Formula  Space group  Method  Atomic volume [A^3/atom]  experimental value
hexagonal Zr2Co12Si7  P-6, #174  r²SCAN  12  -
monoclinic Cs3Pr2ScSe6  C2/m, #12  r2SCAN+rVV10  33  -
LaCo2SnN  Cmcm  r²SCAN  17  -
rhombohedral FrAtBr2  R-3m, #166  r2SCAN+rVV10  41  -
cubic Fr2RbEuF6  Fm-3m, #225  r²SCAN  24  -
orthorhombic SrAl2O4  Pnma, #62  r²SCAN  10  SrAl2O4 (P21): volume = 13.71 Å³/atom (diffraction)
Li3PrBi2  P-3m1  r²SCAN  24  volume = 23.38 Å³/atom (200 K, diffraction)
monoclinic Fe3NiPt6  P2_1/m, #11  r²SCAN  14  -
In5GaS7  P21/m  r²SCAN  23  -
monoclinic Sb3O2S2  C2/m, #12  r2SCAN+rVV10  20  -
Ba2ScTaSe6  R-3m  r2SCAN+rVV10  27  -
orthorhombic Co6GaB2  Immm, #71  r²SCAN  10  -